Calculated properties

AlCaGaZn₂ (Imm2), (100) surface, 12.2 Å film by optB86b-vdW → work function 4.08 eV
BiTi₃ (C2), neutral interstitial Ti (Tiᵢ), 32-atom cell by PBEsol → N(E) within ~0.4 eV of EF 1.134 states/eV per atom
AsGaInSb (P4mm), (110) surface, 8.1 Å film by HSE06 → work function 4.13 eV
B₂Ti₃ (P4/mbm) by r2SCAN → N(E) within ~0.4 eV of EF 0.930 states/eV per atom
BNi₂ (I4/mmm) by PBEsol → mean atomic volume 9.2 Å³/atom [expt.: BNi2 (I4/mcm): volume = 8.82 Å³/atom (diffraction)]
ScZrGe (P4/nmm), (001) surface, 7.5 Å film by HISS → calculated band gap Eg 0.00 eV
GaHf₅Sb₃ (P6₃/mcm), Bi atom occupying a Sb lattice site (BiSb), 1 in 12 by PBEsol → N(E) within ~0.4 eV of EF 0.414 states/eV per atom
CaGe₆Mg₈Sr (I4/mmm) by WC → E_form -0.42 eV per atom
SnZr₂ (I4/mmm), neutral interstitial Zr (Zrᵢ), 27-atom cell, Sn-rich by r2SCAN → E_f 5.71 eV
AsNi₅V (P4/mmm) by HSE12 → N(E) within ~0.4 eV of EF 0.216 states/eV per atom, spin polarization near EF 38.16 %, highest spin moment of any atom 1.661 μB
Ni6In2N (Fm-3m), neutral Ni vacancy, 36-atom cell, from the pure elements by r²SCAN+rVV10 → E_f 0.68 eV
Al₂GaP₃ (P31m), (101̄0) surface, 17.3 Å film by HSEsol (remark: doubtful: it includes the strain energy of another functional's geometry) → E_surf 0.90 J/m2
SrLa2SnO6 (P21/c) by N12-SX → calculated band gap Eg 3.51 eV
InO₈V₂Y (I4̄m2) by PET-MAD-S 1.6 (machine-learned potential) (remark: doubtful: the cell is unstable against strain in DFT) → Voigt–Reuss–Hill shear modulus 34.13 GPa, E_Hill 95.03 GPa, elastic stiffness constant C11 253.8 GPa, elastic stiffness constant C12 71.29 GPa, elastic stiffness constant C13 97.87 GPa, elastic stiffness constant C33 285.9 GPa
CHfZr (P3m1), (112̄0) surface, 8.2 Å film by LDA → work function 3.40 eV
TaWMo2 (Imm2), neutral W-on-Mo antisite (next to 2 Mo, 4 Ta and 2 W), 36-atom cell, from the pure elements by r2SCAN → E_f 0.11 eV
Al₃GaInN₅ (Cm), neutral Al vacancy defect (VAl) (site 3 of 3), 30-atom cell by PBEsol → calculated largest spacing between adjacent energy levels near the Fermi level 1.442 eV, calculated energy of the lowest unoccupied state relative to the highest occupied state 0.067 eV
CaClSTl (R3m) by rev-vdW-DF2 → E_form -1.72 eV per atom
AlBaMgPd (R3m), (112̄0) surface, 11.2 Å film by HSE06 (remark: doubtful: it includes the strain energy of another functional's geometry) → E_surf 0.71 J/m2
Al₂CaO₄ (P2₁/m), Mo atom occupying a Ca lattice site (MoCa), 1 in 4 by rVV10+U → total magnetic moment per cell 4 μB, highest spin moment of any atom 3.268 μB
Co₂KSe₂ (I4/mmm) by MACE-MPA-0 (machine-learned potential) → B0 37 GPa
MoO₄Zr (I4₁/amd), (110) surface, 5.3 Å film by HSE06 → calculated band gap Eg 2.39 eV
Bi₃Pd₂Sr₂ (C2/m) by PET-MAD-S 1.6 (machine-learned potential) → mean atomic volume 27.7 Å³/atom
KVSe2 (P63/mmc), (11-20) surface, 5.2 Å film by PBEsol (remark: doubtful: the cells may differ in a second way, such as a distortion that only some of them made, so their differences needn't come from the stated change) → E_surf 0.51 J/m2